First-principles data

- Sb₂TeSe₂ (R3̄m): AMSET (on r2SCAN's bands) electron mobility in the photodiode 295.9 cm²/Vs, μp in the photodiode 128.6 cm²/Vs
- Al₂Ag₂SeS₃ (C2): B3LYP electronic contribution to the dielectric constant 5.09, lowest zone-centre optical mode frequency 43 cm-1, wavenumber of the highest vibrational mode at the Brillouin zone center with TO–LO splitting 470 cm-1
- UNa₂TeO₇ (Ama2): r2SCAN's bands fitted to HSE06's (with spin-orbit coupling) electronic band gap used (HSE06 hybrid functional, spin-orbit effects included) 3.63 eV
- ZnCdTe₂ (I4̄2d): r2SCANh calculated band-gap energy 1.9 eV
- Pb₃Y (Pm3̄m): Meep, on r2SCAN polarization extinction ratio (PER) of the wire grid at 365 nm 26.2 dB, transmission of the wire grid at 365 nm 70 %
- B2 RuAl (Pm-3m): r2SCAN meta-GGA mass density 8.02 g/cm^3, formation energy with respect to competing phases -74 meV per atom, cohesive energy Ec 5.66 eV atom⁻¹, total DOS at the Fermi energy 0.77 per eV per atom [experiment: density 7.95 g/cm³ (B2)]
- SnFeAg₂Te₄ (I4̄2m): r2SCAN meta-GGA shear modulus G 14 GPa, elastic modulus (E) 39 GPa
- Y3ZrO (Pm-3m), (111) surface: r2SCAN meta-GGA work function 3.6 eV
- C15 Cr₂Ta: derived from Eliashberg theory (on r2SCAN's linear response, with PBEsol's spin-orbit correction) clean-limit depairing current density 75.5 MA/cm²
- FeSi-type RuGe: a fit to the RPA's screening (on r2SCAN's bands) inverse screening radius 1.50 Å⁻¹
- CaScPd2 (Fm-3m): r2SCAN, Reuss's bound at 300 K r2SCAN-calculated K_Reuss at 300 K 82.1 GPa
- ZnCa₄O₅ (I4): HSE06 with spin-orbit coupling where it matters, averaged at 300 K, over all directions average effective mass of holes with the HSE06 hybrid functional 2.82 m₀
- Cr₂ZnO₄ (Fd3̄m): Boltzmann equation in r2SCAN+U relative contribution of phonon coherences to the lattice thermal conductivity at 300 K (BTE, r2SCAN+U) 1.00 %, mean fractional linewidth ⟨Γ/ω⟩ at T = 300 K from the r2SCAN+U phonon Boltzmann equation 0.50 %
- PbZn₂SiAs₄ (I4̄), temperature: 900, bands: hse06, doping: 19: r2SCAN's bands fitted to HSE06's (with spin-orbit coupling) bandgap of the input band structure (HSE06 with spin-orbit coupling, negative if the bands overlap) 0.59 eV
- ScTiSn (P4/nmm): r2SCAN meta-GGA E_f -0.6 eV atom⁻¹
- YNiO3 (Pnma), (001) surface: r2SCAN meta-GGA work function 5.5 eV
- Ti₄Sr₃BaO₁₂ (211) (I4mm): r2SCAN meta-GGA (remark: may be polar) surface energy 2.2 J/m^2
- Tl₂Se₂S (110) (Cmc2₁): r2SCAN+rVV10 surface energy 0.3 J/m^2
- Zr₂Lu₂O₇ (C2/m): G0W0 with spin-orbit coupling calculated band-gap energy 6.1 eV
- Al₂ZnGeN₄ (Pmn2₁), bands: hse06, direction: fastest, kelvin: 300, field: 100, length: 50: ensemble Monte Carlo (on r2SCAN's valleys corrected by HSE06) peak drift velocity vp of electrons 2.75 10⁷ cm/s, field strength at which the electron drift velocity rises to 90% of its maximum 210 kV/cm, field strength at which the electron drift velocity vd peaks 300 kV/cm, electron drift velocity reduction from E_peak to 2E_peak 32 %, electron drift velocity at 100 kV/cm 1.94 10⁷ cm/s, average electron energy at 100 kV/cm 0.083 eV
- alpha-Li₂O: r2SCAN0 calculated band-gap energy 7.9 eV [experiment: optical gap 6.6 eV (optical absorption)]
- SnAg₂Pd₅ (I4/mmm): r2SCAN meta-GGA middle principal plasma frequency normalised by the highest 0.97, fraction of incident solar radiation absorbed by a flat surface 33 %, light transmittance τv of a layer of thickness 10 nm under daylight illumination 25 %, localised surface plasmon Q factor (−ε1/ε2) for 633 nm light 0.49, reflectance at 633 nm 65 %, absolute reflectance anisotropy between polarizations at 633 nm 6 points
- MoTa₅ (102) (P4/mmm): r2SCAN meta-GGA work function 4.4 eV
- CoFe₇ (R3̄m): r2SCAN meta-GGA mass density 8.06 g/cm^3, formation energy with respect to competing phases 7 meV per atom, cohesive energy Ec 4.73 eV atom⁻¹, total DOS at the Fermi energy 0.60 per eV per atom
- AlCuGeS₄ (110) (I4̄): r2SCAN meta-GGA surface energy 0.6 J/m^2
- Sb₂Si₃O₉ (P6₃/m): the Bethe-Salpeter equation for an X-ray absorption spectrum (on r2SCAN's bands) (remark: at one of O's 2 sites) σ_abs at the first O K-edge XAS peak (BSE) 1.58 Mb
- MnMgPF (102) (P4/nmm): r2SCAN meta-GGA (remark: perhaps lowered by a distortion) surface energy 0.7 J/m^2
- InGa7As8 (F-43m): r2SCAN+rVV10 κ_lat along the a axis at 300 K from the phonon Boltzmann equation in r2SCAN 25.20 W/m·K, lattice thermal conductivity along the b axis at 300 K (BTE, r2SCAN) 25.20 W/m·K, c-axis κ_lat at 300 K from first-principles Boltzmann transport (r²SCAN) 25.20 W/m·K, cutoff MFP giving half of the total lattice thermal conductivity at 300 K by the BTE with the r2SCAN meta-GGA 252.8 nm, lattice contribution to the thermal conductivity at 300 K (directional average, single isotope per element, r2SCAN + BTE) 25.50 W/m·K, four-phonon (4ph) share of scattering among the phonons responsible for heat transport at 300 K from the Peierls–Boltzmann equation in r2SCAN 9.7 %
- CdAgTe₄ (P2₁/c): r2SCAN meta-GGA mass density 6.71 g/cm^3, formation energy with respect to competing phases 45 meV per atom, cohesive energy Ec 2.34 eV atom⁻¹, total DOS at the Fermi energy 0.37 per eV per atom
- TiPb₁₅O₁₇ (Pmm2): a fit to the RPA's screening (on r2SCAN's bands) inverse screening radius 1.22 Å⁻¹
- Zn₂Hg₂TeS₃ (C2): r2SCAN+rVV10 κ_lat along the a axis at 300 K from the phonon Boltzmann equation in r2SCAN 0.78 W/m·K, lattice thermal conductivity along the b axis at 300 K (BTE, r2SCAN) 0.76 W/m·K, c-axis κ_lat at 300 K from first-principles Boltzmann transport (r²SCAN) 0.71 W/m·K, cutoff MFP giving half of the total lattice thermal conductivity at 300 K by the BTE with the r2SCAN meta-GGA 8.4 nm, lattice contribution to the thermal conductivity at 300 K (directional average, single isotope per element, r2SCAN + BTE) 0.75 W/m·K, four-phonon (4ph) share of scattering among the phonons responsible for heat transport at 300 K from the Peierls–Boltzmann equation in r2SCAN 31.8 %
- Al₂Y₅Te₂ (100) (Cmce): r2SCAN meta-GGA work function 3.5 eV